Calculated properties

PET-MAD-S 1.6 (machine-learned potential) run on InGa2N3 (space group #186), -0.5% equibiaxial strain in (0001) finished: V/N = 13 Å³ per atom
DFT-r2SCAN run on Cr2B (space group I4/mcm) finished: density of states within about 0.2 eV of the Fermi energy = 0.754 states/eV per atom
DFT-PBEsol run on In4Al2N3Sb3 (space group #8) (remark: doubtful: it includes the strain energy of another functional's geometry) finished: formation energy = -0.1 eV/atom
PET-MAD-S 1.6+D3(BJ) (machine-learned potential) run on BaS (space group #216) finished: energy difference ΔE vs. the rock salt (B1) structure = 353.9 meV per atom
BLYP run on gamma-TiCu (space group #129) (remark: doubtful: it includes the strain energy of another functional's geometry) finished: formation energy = -0.1 eV/atom [lab value: formation enthalpy = -22.2 kJ/mol (powder, calorimetry)]
DFT (LDA) run on ordered InSe0.5S0.5, isolated sheet finished: calculated energy gap = 1.7 eV
DFT-PBE run on CaF2 (space group #136), +1.2% equibiaxial strain in (001) finished: V/N = 17 Å³ per atom [lab value: unstrained CaF2 (Fm-3m): volume = 13.58 Å³/atom (diffraction)]
DFT-PBE run on cubic BaZrO3 (space group #221), -0.8% equibiaxial strain in (110) finished: ΔE vs. the undeformed cell = 2.025 meV per atom, direction-averaged in-plane stress σip (positive for tension) = -2.482 GPa
r2SCAN+D3(BJ) run on WReSe2Te2 (space group #156) finished: unit-cell edge length a = 3.458 Å, lattice constant c = 13.35 Å, ρ = 9.410 g/cm³, mean nearest-neighbour (NN) spacing = 2.586 Å
PET-OMat-S (machine-learned potential) run on La2Si2O7 (space group #11), +1% equibiaxial strain in (001) finished: V/N = 15 Å³ per atom [lab value: unstrained La2Si2O7 (P-1): volume = 13.17 Å³/atom (diffraction)]
DFT-PBEsol run on HfSn3S8, isolated sheet, isotropic in-plane strain of -1% finished: calculated energy gap = 0.9 eV
DFT (LDA) run on ordered W0.5Mo0.5O2 (space group #8), P = 4.5 GPa finished: hole effective mass (harmonic mean over directions) = 0.370 m_e